Q: What does PBE+D3 give for PbHgSSe (space group #25) (at 3 GPa)?
A: The near-Fermi-level density of states (DOS, window half-width ≈ 0.2 eV) is 0.214 states/eV per atom and the Fermi-surface average of v_F is 7.308 10⁵ m/s.

Task: estimate the DFT-PBEsol result for ordered Ba0.5Ca0.5NbO3 (space group #123) (+0.75% (110) biaxial strain).
Answer: cell parameter a 4.034 Å, c 8.116 Å, ρ_calc 5.775 g cm⁻³, mean nearest-neighbor separation 2.171 Å, minimum first-shell distance around Ca 2.799 Å and longest center-to-vertex distance in the Ca coordination polyhedron 2.873 Å

Q: What does LAK give for the titanium tin sulfide TiSnS4 (space group #74)?
A: The conduction-band effective mass is 0.30 m0.

Task: estimate the HSEsol result for the tantalum oxide Ta2O5 (space group #25) (uniaxial [010] strain of -1.2%).
Answer: calculated minimum direct energy gap 4.061 eV
Experiment gives unstrained Ta2O5 (Amm2) a band gap of 4.0 eV (powder, diffuse reflectance).

Task: estimate the DFT-r2SCAN result for the cobalt platinum nickel silicide Co2PtNiSi4 (space group #6) (uniaxial [010] strain of -2.4%).
Answer: V/N 12.4 Å3/atom

Task: estimate the DFT-PBEsol result for a sheet of ZrS2 (+2% biaxial strain in its plane).
Answer: IP 6.50 eV

Q: What does DFT-r2SCAN give for InBP2 (space group #160)?
A: The calculated band-gap energy is 0.24 eV.

Q: What does DFT-r2SCAN give for the iridium cobalt nickel silicide IrCo2NiSi4 (space group #6)?
A: The near-Fermi-level density of states (DOS, window half-width ≈ 0.2 eV) is 0.294 states/eV per atom.